Calculated properties

Ba2AlTaO6 (space group P4/mmm) / DFT (PBE) (remark: doubtful: it includes the strain energy of another functional's geometry) / ΔEf: -2.9 eV/atom
Ta3WO8 (space group P2/m) / DFT (PBE) (remark: doubtful: it includes the strain energy of another functional's geometry) / ΔEf: -2.4 eV/atom
ZrCu2Ag (space group Fm-3m) / DFT (PBE) / ΔEf: -0.1 eV/atom
AlGa3N4 (space group Cm) / DFT (PBE) (remark: doubtful: it includes the strain energy of another functional's geometry) / ΔEf: -0.6 eV/atom
CdCrTe2 (space group Cm) / DFT (PBE) (remark: not the ground state) / ΔEf: -0.2 eV/atom
C14 MgZn2 / RPBE (remark: doubtful: it includes the strain energy of another functional's geometry) / ΔEf: -0.1 eV/atom; vs experimental value: formation enthalpy = -41.4 kJ/mol (298 K, acid solution calorimetry)
VRuN (space group I-4m2) / AM05 (remark: doubtful: it includes the strain energy of another functional's geometry) / ΔEf: -0.5 eV/atom
In6BP5As2 (space group I4mm) / LAK (remark: doubtful: it includes the strain energy of another functional's geometry) / ΔEf: 0.1 eV/atom
HgV2P2O10 (space group Fdd2) / PBE+U / ΔEf: -2.4 eV/atom
LaAlSi (space group I41md) / MACE-MPA-0 (machine-learned potential) / ΔEf: -0.7 eV/atom
HfZr2TiO8 (space group Pmm2) / DFT (PBE) / ΔEf: -3.3 eV/atom
InBi (space group P4/nmm) / SevenNet-l3i5 (machine-learned potential) / ΔEf: 0.0 eV/atom
CsYCdN2 (space group P-4m2) / DFT-LDA / ΔEf: -0.6 eV/atom
Fe2Co2MnO8 (space group C2221) / PBE+U / ΔEf: -1.5 eV/atom
CrTiMoN3 (space group P3m1) / DFT-LDA (remark: doubtful: it includes the strain energy of another functional's geometry) / ΔEf: -1.4 eV/atom
MgGeN2 (space group R3m) / DFT-LDA / ΔEf: -0.6 eV/atom
Cu5CdVO6 (space group Cc) / PBE+U / ΔEf: -1.2 eV/atom
Cr4TiCN4 (space group P3m1) / SevenNet-l3i5 (machine-learned potential) / ΔEf: -0.6 eV/atom
polar orthorhombic HfO2 (space group Pca21) / SCAN (remark: doubtful: it includes the strain energy of another functional's geometry) / ΔEf: -3.9 eV/atom; vs experimental value: HfO2 (phase not stated): formation enthalpy = -271 kcal/mol (298 K)
Ti4CN2 (space group I4/mmm) / DFT (PBE) / ΔEf: -1.3 eV/atom
V3Zn (space group Pmm2) / vdW-DF-cx / ΔEf: 0.1 eV/atom
LiCuF2 (space group P4/mmm) / r2SCAN+D3(BJ) (remark: doubtful: it includes the strain energy of another functional's geometry) / ΔEf: -2.0 eV/atom
CaPb (space group P4/mmm) / PET-OMat-S (machine-learned potential) / ΔEf: -0.5 eV/atom; vs experimental value: formation enthalpy = -119.7 kJ/mol
AgCu2Sn (space group Amm2) / SevenNet-0 (machine-learned potential) / ΔEf: 0.0 eV/atom